At the DFT (LDA) level, VInO₄ (space group #88) (remark: without LO-TO splitting) shows a highest optical phonon frequency at Γ of 831 cm⁻¹. In the lab, VInO4 (Cmcm) shows a highest zone-centre phonon of 918 cm⁻¹ (Raman). At the hybrid DFT (HSE06) level, ZrInNaF₆ (space group #149) (remark: without LO-TO splitting) shows a highest optical phonon frequency at Γ of 569 cm⁻¹. According to PET-OMAD-S (machine-learned potential), Zn₃AuIr₂ (space group #123) (remark: without LO-TO splitting) has a highest optical phonon frequency at Γ of 224 cm⁻¹. According to DFT-PBEsol, Ag₃Pt₂La (space group #191) (remark: without LO-TO splitting) has a highest optical phonon frequency at Γ of 258 cm⁻¹.